trirutile MgBi2O6, (001)-plane biaxial strain: +1% by r2SCAN -> calculated Eg 0.00 eV [lab value: MgBi2O6 (P42/mnm): optical gap = 1.8 eV (at an unstated temperature, on a degenerate n-type polycrystal)]
Li2CeN2 (P-3m1) by r2SCANh -> calculated Eg 2.34 eV
Au3PdSn3 (R-3) by HSE06 -> calculated Eg 0.00 eV
In5Ga3P4As4 (Cm), (010)-plane biaxial strain: +1.5% by LDA -> calculated Eg 0.00 eV
CS2 (P-3m1) by HSE06+D3(BJ) -> calculated Eg 0.00 eV
Cs2AuBi (Cmcm) by HSE06 -> calculated Eg 1.30 eV
Pt2FeNi2Si2 (C2/m), ↑↑↓ by HISS -> calculated Eg 0.00 eV
HfZr2TiO8 (I4/mmm) by LDA -> calculated Eg 1.59 eV
Li2Nb2SeS5 (Cm) by HSE06 -> calculated Eg 0.30 eV
LiAu2 (Fd-3m) by HSE06 -> calculated Eg 0.00 eV
SiGeO4 (P21/c), on the lattice of TiGeO4 by PBEsol -> calculated Eg 1.17 eV
PbGe9 (I-4m2) by HSE06 -> calculated Eg 0.00 eV
Nb3V5Pd (Imm2) by optPBE-vdW -> calculated Eg 0.00 eV
Cs2SnCl2At2 (I4/mmm) by HSE12 -> calculated Eg 2.32 eV
HfZrFe4 (P-3m1) by HSE06 -> calculated Eg 0.00 eV
W3MoSe2Te6 (P3m1) by HSE12 -> calculated Eg 0.73 eV
Nb3TaVN5 (Cm), -1% biaxial strain in the (001) plane by r2SCAN -> calculated Eg 0.00 eV
Ta5Nb3 (P4/mmm) by PBEsol+DMFT -> calculated Eg 0.00 eV
brannerite-type ZnV2O6 (C2/m), -3% biaxial strain in the (010) plane by GLLB-SC -> calculated Eg 3.36 eV [lab value: unstrained ZnV2O6 (C2/m): band gap = 2.09 eV (powder, diffuse reflectance)]
SrCaPt4Sb4 (P4mm), +4.5% biaxial strain in the (001) plane, other dimensions held by WC -> calculated Eg 0.00 eV
InB3N3P (Amm2), at 4 gigapascals by GFN1-xTB (tight binding) (remark: doubtful: it relaxed to a cell whose proportions differ from the given one's by over 8%) -> calculated Eg 0.00 eV
Zr2Hf2S7Se (Cm) by r2SCAN -> calculated Eg 0.71 eV
CuBSSe (Cc), +0.8% biaxial strain in the (100) plane by HSE06 -> calculated Eg 2.39 eV
Zn2AlNS2 (Cmc2_1) by HSE06 -> calculated Eg 3.66 eV